Calculated properties

[LDA] Cu2HgSiSeTe3 in Cm: formation energy = -0.12 eV atom⁻¹
[PET-MAD-S 1.6 (machine-learned potential)] BaZn2AgGe in I4mm: Hill shear modulus = 22.54 GPa, Young's modulus (Voigt–Reuss–Hill average) = 59.26 GPa, C11 = 92.12 GPa, C12 = 20.72 GPa, C13 = 44.59 GPa, C33 = 76.17 GPa
[HSE06] La2Cu in P-3m1: minimum optical phonon frequency ω_min at the Γ point (imaginary modes negative) = 43.88 1/cm
[r2SCAN] Ge4Te7Se in P3m1: B0 = 48 GPa
[revTPSS] Ga4TeS3Se2 in Cm: calculated band-gap energy = 1.96 eV
[HSE06] WAlO4 in C2/m, +0.5% biaxial strain in the (010) plane: longest W–neighbour distance in the first coordination sphere = 2.020 Å, strain component in the direction normal to (010) = -0.288 %
[HSE06] Cs2HfBr2I4 in C2/m: average nearest-neighbor distance at the 5-coordinate Cs site = 4.048 Å
[OFR2] TaRh2Ru in P4/mmm, constrained to the TaRh2Ni lattice: calculated band-gap energy = 0.00 eV
[r²SCAN+SOC] Y2HfTi3Ir4 in C222: cell volume per atom = 19.8 A^3/atom
[Stillinger-Weber (force field)] Cd3HgS3Te in Pc: Hill shear modulus = 30.57 GPa, Young's modulus (Voigt–Reuss–Hill average) = 77.81 GPa, highest Gamma-point phonon wavenumber of the calculated cell = 367.6 1/cm, formation energy referenced to the Pmn21 phases of Hg4S3Te and Cd4S3Te = 0.145 meV/atom, Poisson's ratio νH in the Hill approximation = 0.273, speed of sound (longitudinal, polycrystalline) = 4.082 km/s
[HISS] CaNiGeSi2 in I4mm: B0 = 101 GPa
[PBEsol] ScAgCd2 in Fm-3m: cell volume per atom = 19.0 A^3/atom
[SOGGA] BeZn3Se4 in R3m (remark: doubtful: it includes the strain energy of another functional's geometry): formation energy = -0.62 eV atom⁻¹
[PBEsol] Rb2K2BeAsP in R3m: B0 = 17 GPa
[M08-HX] sodium tin trichloride in Cmc2_1: calculated smallest direct gap = 5.573 eV
[HSE06] MgHgZn3Se5 in R3m: calculated band-gap energy = 1.32 eV
[PBEsol] In2Al3GaAs4P2 in Cm: cell volume per atom = 23.6 A^3/atom
[r2SCAN] Z-phase NbCrN, +3% [100]/[001] shear strain: average nearest-neighbor distance = 2.073 Å, minimum first-shell distance around Cr = 2.037 Å, longest Cr–neighbour distance in the first coordination sphere = 2.037 Å
[r2SCAN] Ba4H4AtCl3 in I4mm: cell volume per atom = 25.7 A^3/atom
[WC] NiAuIn4 in P4/mmm: average DOS within approximately ±0.2 eV of the Fermi level = 0.379 states/eV per atom
[SevenNet-0 (machine-learned potential)] Li2AgPSe2S2 in Fmm2: B0 = 27 GPa
[PBEsol] hcp Ga in P63/mmc: average DOS within approximately ±0.2 eV of the Fermi level = 0.385 states/eV per atom, mean Fermi velocity ⟨vF⟩ = 15.79 10⁵ m/s, C11 = 72.02 GPa, C12 = 63.70 GPa, C13 = 43.97 GPa, C33 = 73.84 GPa
[rVV10] InAlSe3 in C2/m (remark: without LO-TO splitting): highest phonon wavenumber at q = 0 (without LO–TO splitting) = 361 1/cm
[WC] niggliite (PtSn), -0.8% isotropic strain within the (11-20) plane: cell volume per atom = 20.3 A^3/atom [expt.: unstrained PtSn (P63/mmc): volume = 19.81 Å³/atom (diffraction)]
[HSE06] silver(II) oxide in P4_2/mmc (remark: without LO-TO splitting): highest phonon wavenumber at q = 0 (without LO–TO splitting) = 450 1/cm
[LDA] ScIrSi in P-62m: average DOS within approximately ±0.2 eV of the Fermi level = 0.326 states/eV per atom
[PBEsol] KTlGeCl5Br in Imm2, constrained to the RbTlGeCl5Br lattice: mean clamped-ion dielectric constant = 3.713, static refractive index n(0) averaged over directions = 1.927
[r2SCAN] Ba2Rh in P6_3mc: formation energy = -0.18 eV atom⁻¹
[TM] ScGaAlN3 in P3m1, -1.5% isotropic strain within the (0001) plane: strain energy per atom = 8.731 meV/atom, avg. in-plane stress (+ = tension) = -9.408 GPa
[HSE06+D3(BJ)] HfPtS4 in P-3m1, constrained to the HfZrS4 lattice: calculated smallest direct gap = 2.261 eV
[PET-MAD-S 1.6 (machine-learned potential)] Zr3CuAu2Ga3Sn3 in P-1, -3% biaxial strain in the (010) plane, other dimensions held: minimum optical phonon frequency ω_min at the Γ point (imaginary modes negative) = 46.48 1/cm
[MACE-MPA-0 (machine-learned potential)] K3NaMoWO8 in P3m1, +1% [11-20] uniaxial strain, lateral dimensions fixed (remark: doubtful: the cells may differ in a second way, such as a distortion that only some of them made, so their differences needn't come from the stated change): strain energy per atom = -0.821 meV/atom, uniaxial stress σ (positive in tension) = -0.177 GPa